formula  symmetry  case  theory  average volume per atom [Å³/atom]  experimental value
Pb2SnGeTe4  R3m  -  HSE  32.4  -
FeO2  C2/m  -  r2SCAN+U  11.0  FeO2 (P1): volume 14.21 Å³/atom (diffraction)
La$_{8}$Ti$_{2}$Nb$_{2}$W$_{12}$O$_{51}$  P$\bar{3}$  -  r²SCAN  13.2  -
Si2Te3  C2  -  HSE  35.5  -
PbBi$_{6}$S$_{4}$  R$\bar{3}$m  -  r²SCAN  30.4  -
Be$_{7}$SnTe$_{8}$  P3m1  -  GGA-PBEsol  23.3  -
Sr$_{2}$ZnF$_{2}$  I4/mmm  -  r²SCAN  22.8  -
Ca$_{2}$YC$_{6}$  C2/m  -  r²SCAN  15.0  -
Se$_{8}$S  C2  -  r2SCAN+rVV10  26.6  -
Sc$_{2}$TaC$_{2}$  P$\bar{3}$m1  -  r2SCAN+D4  14.3  -
ZrSiSe  P4/nmm  -  r2SCAN+rVV10  18.5  volume 18.30 Å³/atom (diffraction)
Tl$_{3}$AsS$_{4}$  I$\bar{4}$3m  -  r2SCAN+rVV10  27.3  Tl3AsS4 (Pnma): volume 27.39 Å³/atom (diffraction)
RbYF4  Cmcm  no spin  r²SCAN  20.9  -
BeScAlSnO$_{6}$  Pna2$_{1}$  -  r²SCAN  10.2  -
GdFe$_{3}$O$_{6}$  Pnma  -  r²SCAN  11.0  -
In$_{4}$Te$_{2}$S  Pnnm  -  r2SCAN+rVV10  30.2  -